formula	symmetry	case	experimental value	functional	remark	result
HfO	P-62m	-	-	r²SCAN	-	B_0 225 GPa
LaZnGa2AlP4O	P63mc	-	-	HSE	-	E_form -1.1 eV atom⁻¹
DyCoZn2	R-3m	-	-	r²SCAN	-	theoretical density 8.62 g/cm3; E_hull (compound itself excluded from the hull) 206 meV/atom
Ti2NbWC4	P2/m	-	-	linear response in r²SCAN	-	electron-phonon coupling constant λ 0.86
Ca3Cr2O8	C2/c	-	-	HSE	the magnetic order is undecided	energy change from FM to the most stable non-FM ordering -1 meV per magnetic atom
BaBeSi	P63/mmc	-	-	r²SCAN	-	Δω = ω(compressed) − ω_0 of the highest Raman-active mode at 1% linear compression 22.7 1/cm
LaAuO2	R-3m	-	-	DD-r²SCANH with spin-orbit coupling	-	computed bandgap energy 4.1 eV
CsAg4GaSnAs4Se12	I-4	-	-	r²SCAN+rVV10	-	E_form -0.3 eV atom⁻¹
CsNaSnF6	Pbcn	-	volume 17.40 Å³/atom (diffraction)	r²SCAN	-	average volume per atom 17 A^3/atom
ordered Hf0.5Zr0.5Al3	I4/mmm	spin-orbit: if heavy	-	the Boltzmann equation for a metal (r²SCAN, scaled by Ziman's formula, with PBEsol's spin-orbit correction)	-	phonon-limited resistivity at 77 K from the Ziman formula (r2SCAN, including any spin-orbit correction) 1.41 μΩ-cm
Bi2SnS4	R-3m	-	-	r²SCAN+rVV10	-	shear modulus G 23 GPa; Young's modulus 58 GPa
aluminium nitride	P63mc	temperature: 300, grain: 20	AlN (phase not stated): thermal conductivity 266 W/(m K) (ceramic, 293 K, sintered with Y2O3 96 h at 1900 C, no grain boundary phase left, 0.04 wt% O, laser flash), thermal conductivity 180 W/(m K) (ceramic, sintered with 8% Y2O3, yttrium aluminate second phase)	Boltzmann equation in PET-MAD, on a structure that the potential relaxed and DFT didn't	-	wave-like tunneling fraction of κ_L at 300 K from the Boltzmann transport equation with a machine learning potential 0.00 %; relative weight of the four-phonon channel in the scattering of phonons that carry heat, from MLIP-based Boltzmann transport at 300 K 2.0 %; mean free path above which phonons carry half of the heat at 300 K (Boltzmann transport, machine-learned potential) 196.7 nm; lattice thermal conductivity along the a axis at 300 K from the Boltzmann transport equation with a machine learning interatomic potential 287.22 W/(m K); lattice thermal conductivity along the b axis at 300 K from the Boltzmann transport equation with a machine-learning potential 287.22 W/(m K); lattice thermal conductivity along the c axis at 300 K (BTE, MLIP) 280.88 W/(m K)
marcasite-type ruthenium diarsenide	-	-	thermal conductivity 16 W/(m K) (polycrystal, 295 K, laser flash)	r²SCAN	-	lattice thermal conductivity along the a axis at 300 K from the Boltzmann transport equation with r2SCAN 33.49 W/(m K); b-axis lattice thermal conductivity at 300 K from the Boltzmann transport equation with r2SCAN 33.56 W/(m K); lattice thermal conductivity along [001] at 300 K obtained by solving the BTE with r2SCAN force constants 36.75 W/(m K); κ-weighted median phonon MFP (r2SCAN, BTE, 300 K) 47.1 nm; Tr(κ_L)/3 of the isotopically pure material at 300 K (BTE, r2SCAN functional) 38.04 W/(m K); relative weight of four-phonon processes in the scattering of heat-conducting phonons at 300 K (r2SCAN Boltzmann transport) 5.8 %
Ni2GaAs	Pmn21	-	-	GGA-PBEsol	-	B_0 150 GPa
ZnSi6P2	I41/amd	-	-	r²SCAN	-	average volume per atom 20 A^3/atom
OsPt7BeSi3	R3m	(10-11) surface	-	r²SCAN	-	surface formation energy 2.0 J/m²
CuAg2Zn3	P4/mmm	-	-	a learned potential, on a structure that the potential relaxed and DFT didn't	-	mean atomic volume of the structure optimised with a machine-learned potential and not with DFT 14.49 A^3/atom; energy of formation ΔE_f from a machine-learned interatomic potential at the geometry optimized with that potential rather than DFT -0.087 eV atom⁻¹; ΔE_MLIP vs. competing phases (MLIP-relaxed, not DFT-relaxed) 4 meV/atom
MgGe3Se6	R3	-	-	r²SCAN+rVV10	-	net magnetization 0.0 μB/atom
MgHf(BO3)2	R-3	-	-	r²SCAN	-	net magnetization 0.0 μB/atom
cubic yttrium oxide fluoride	F-43m	-	-	r²SCAN	-	r2SCAN electronic dielectric constant 3.33
V2Mo2O11	P-1	-	-	r²SCAN+U	-	shear modulus G 43 GPa; Young's modulus 110 GPa
YMg7Zr2	P-6m2	-	-	r²SCAN	-	average volume per atom 23 A^3/atom
Hf11Fe25Ge12	P4/mmm	-	-	r²SCAN	-	net magnetization 0.0 μB/atom
Cu2BeGeSe4	I-4	temperature: 300	-	r²SCAN	-	lattice thermal conductivity along [001] at 300 K obtained by solving the BTE with r2SCAN force constants 8.04 W/(m K)
HgAs4	P212121	temperature: 600, bands: hse06, carriers: electrons, doping: 19	-	strained cells' levels (r²SCAN, without spin-orbit coupling)	-	deformation potential Ξ of the conduction band 0.9 eV
VB2O4	Cc	-	-	r²SCAN+U	-	largest site-resolved magnetic moment 2.19 μB; volume magnetization μ_0M 0.00 T; energy change from FM to the most stable non-FM ordering -18 meV per magnetic atom
K2HgGeSe4	C2/c	temperature: 300	-	Boltzmann equation in PET-MAD, on a structure that the potential relaxed and DFT didn't	-	MLIP-BTE average phonon linewidth normalized by frequency at 300 K 10.54 %
pyrochlore Bi2Rh2O7	-	-	-	r²SCAN	the magnetic order is undecided	largest site-resolved magnetic moment 0.07 μB; volume magnetization μ_0M 0.03 T; magnitude of the spin polarization at the Fermi level 9 %; energy change from FM to the most stable non-FM ordering 1 meV per magnetic atom
lanthanum orthotantalate	P21/c	temperature: 300	-	r²SCAN	-	lattice thermal conductivity along [001] at 300 K obtained by solving the BTE with r2SCAN force constants 3.18 W/(m K)
Ba4P2O	Cmce	-	-	r²SCAN	-	E_form -1.7 eV atom⁻¹
YAg3OBr4	P4/nmm	-	-	r²SCAN with the gap of HSE06, with independent particles	-	extinction coefficient k of the film at 193 nm 1.14; film RI at 193 nm 2.11
sodium aluminum dioxide	Pbca	-	NaAlO2 (β, Pna21): density 2.693 g/cm³	r²SCAN	-	theoretical density 2.84 g/cm3; E_hull (compound itself excluded from the hull) 16 meV/atom; crystal binding energy relative to isolated atoms 5.39 eV atom⁻¹